First-principles data

| compound | space group | case | theory | remark | result | experimental value |
|---|---|---|---|---|---|---|
| BiSbAlS₄I | Cm | - | rVV10 | - | K0 31 GPa | - |
| Ir₅Ag | P4/mmm | - | r²SCAN | - | mean atomic volume 14.7 A^3/atom | - |
| BaPtAuGe₂ | I4̄m2 | - | PBEsol | without LO-TO splitting | highest phonon wavenumber at q = 0 (without LO–TO splitting) 187 1/cm | - |
| BaAgAuSiSe₄ | C2 | - | PBEsol | - | orientationally averaged effective hole mass (harmonic average) 0.336 m_e; GH 11.84 GPa; Young's modulus E in the Hill approximation 32.03 GPa; highest Γ-point phonon frequency of the simulation cell 411.1 1/cm; alloy formation enthalpy from the I222 parent compounds BaAu₂SiSe₄ and BaAg₂SiSe₄ 1.415 meV per atom; Hill-averaged Poisson ratio 0.352 | - |
| CaCu4In | F-43m | +1.5% uniaxial strain along [001] | BLYP | - | electronic density of states near the Fermi level (within about 0.2 eV) 0.475 states/eV per atom; energy relative to the unstrained structure 0.945 meV per atom; uniaxial stress (tension positive) 1.111 GPa | - |
| Mg₃Zn₂Te₅ | I4̄m2 | - | r²SCAN | - | calculated Eg 2.24 eV | - |
| stannite CuZn₂InS₄ | - | +0.8% [110] uniaxial strain | PBEsol | - | mean atomic volume 20.0 A^3/atom | - |
| MgYAuGa | F4̄3m | -1% [110] uniaxial strain | MACE-MPA-0 (machine-learned potential) | - | energy relative to the unstrained structure 0.507 meV per atom; uniaxial stress (tension positive) -0.780 GPa | - |
| Hf₃ZrC₂S₂ | P3m1 | - | PBEsol | - | electronic density of states near the Fermi level (within about 0.2 eV) 0.186 states/eV per atom; GH 132.6 GPa; Young's modulus E in the Hill approximation 322.1 GPa; elastic stiffness c11 336.3 GPa; elastic stiffness c12 98.27 GPa; elastic stiffness c13 118.7 GPa | - |
| BaSrAuAs | F4̄3m | - | PBEsol | doubtful | total (electronic + ionic) dielectric constant 38.7 | - |
| CoTe₅ | P2/m | at 3 gigapascals | BEEF-vdW | - | wavenumber of the lowest-lying optical phonon at the Brillouin zone centre (negative if imaginary) -41.38 1/cm | - |
| CsNaOsO4 | I-4 | -0.5% biaxial strain in the (100) plane | PBEsol | - | wavenumber of the lowest-lying optical phonon at the Brillouin zone centre (negative if imaginary) 70.20 1/cm | - |
| CuMgZnAlTe₄ | I4̄ | - | r²SCAN | - | mean atomic volume 29.2 A^3/atom | - |
| AgPdCuSn | I4̄m2 | - | PBEsol | - | wavenumber of the lowest-lying optical phonon at the Brillouin zone centre (negative if imaginary) 80.49 1/cm; basal-plane ρe-ph at 300 K 10.64 μΩ-cm; ρph(300 K) along c 9.841 μΩ-cm; electron-phonon coupling constant λ 0.411; electronic mean free path ℓ at 300 K 9.174 nm | - |
| ScZrRuCu | F4̄3m | - | AM05 | - | mean atomic volume 16.5 A^3/atom | - |
| cubic magnesium peroxide | - | (001) in-plane biaxial strain of -2% | PBEsol | - | calculated minimum direct band gap 4.035 eV | MgO2 (Pa-3): optical gap = 4.41 eV (nanostructure, UV-Vis absorption) |